Calculated properties

* BiSbTe3 [R3m], -0.75% biaxial strain in the (0001) plane: HSE theoretical direct band gap 0.360 eV
* orthorhombic zinc germanium nitride [No. 33], [001]–[010] shear strain: +3%: PBE+D3(BJ) theoretical direct band gap 1.841 eV; vs experiment: unstrained ZnGeN2 (beta-NaFeO2-type orthorhombic, Pna21): band gap = 3.4 eV (powder, UV-vis diffuse reflectance)
* In2GaAlN4 [P3m1], at 3 GPa: revPBE theoretical direct band gap 0.636 eV
* cubic perovskite potassium lead tribromide [No. 221]: HSE06@PBE theoretical direct band gap 2.234 eV
* A-lanthanum oxide, (0001) in-plane biaxial strain of +1%: HSE theoretical direct band gap 5.407 eV; vs experiment: La2O3 (C-form, Ia-3): optical gap = 5.6 eV (film, onset of strong absorption, UV absorption edge)
* Pb2TiSnO6 [No. 225]: r²SCAN theoretical direct band gap 2.995 eV
* 2H-tungsten diselenide: GW (G0W0 from PBE) (remark: doubtful) theoretical direct band gap 2.104 eV; vs experiment: smallest direct gap = 1.62 eV (300 K, piezoreflectance)
* half-Heusler HfPtGe: GW (G0W0 from PBE) theoretical direct band gap 1.709 eV
* ScY2Al2N5 [C2/m]: GGA-PBE theoretical direct band gap 1.500 eV
* KTlBr2 [No. 164]: HSE theoretical direct band gap 3.964 eV
* tin dioxide (SnO2) [No. 186]: r²SCAN+D3(BJ) theoretical direct band gap 2.436 eV; vs experiment: SnO2 (P42/mnm): band gap = 3.6 eV (n-type)
* HfZr3S8 [No. 12]: r²SCAN theoretical direct band gap 0.305 eV
* Ga6Al2NP7 [No. 6], (100) in-plane biaxial strain of +1.6%: HSE06@PBE theoretical direct band gap 1.443 eV
* GaAlBAs3 [No. 156], ε_biax = +1.6% in the (0001) plane, all other strains zero: GGA-PBE (remark: doubtful: the gap is so narrow that the bands may be crossed or inverted) theoretical direct band gap 0.067 eV
* WMoSeTe2S [No. 156], ε_biax = +1.5% in the (0001) plane, all other strains zero: HSE theoretical direct band gap 1.074 eV
* niobium pentoxide (Nb2O5) [No. 139]: PBE0@PBE theoretical direct band gap 3.570 eV; vs experiment: Nb2O5 (orthorhombic T-phase, Pbam): band gap = 3.42 eV (powder, UV-vis spectroscopy)
* In3GaSe3S, atomically thin sheet, under an in-plane biaxial strain of -1.5%: DFT-LDA theoretical direct band gap 1.500 eV
* tin disulfide (SnS2), atomically thin sheet, under an in-plane biaxial strain of +1.5%: PBE0@PBE theoretical direct band gap 3.467 eV
* KSrHfBiO6 [No. 216]: revPBE theoretical direct band gap 1.429 eV
* CsTaS3 [No. 186]: HSE06@PBE theoretical direct band gap 1.300 eV
* bütschliite K2CaC2O6, (0001) in-plane biaxial strain of -1%: DFT-LDA theoretical direct band gap 4.269 eV
* Ga5As4Sb [Imm2], +1.5% biaxial strain in the (010) plane: PBE+D3 (remark: doubtful: the gap is so narrow that the bands may be crossed or inverted) theoretical direct band gap 0.121 eV
* In2GaAs3 [No. 44], at the lattice parameters of In2GaP3: GGA-PBEsol theoretical direct band gap 0.380 eV
* KMnAs [P4/nmm]: DFT-LDA theoretical direct band gap 0.429 eV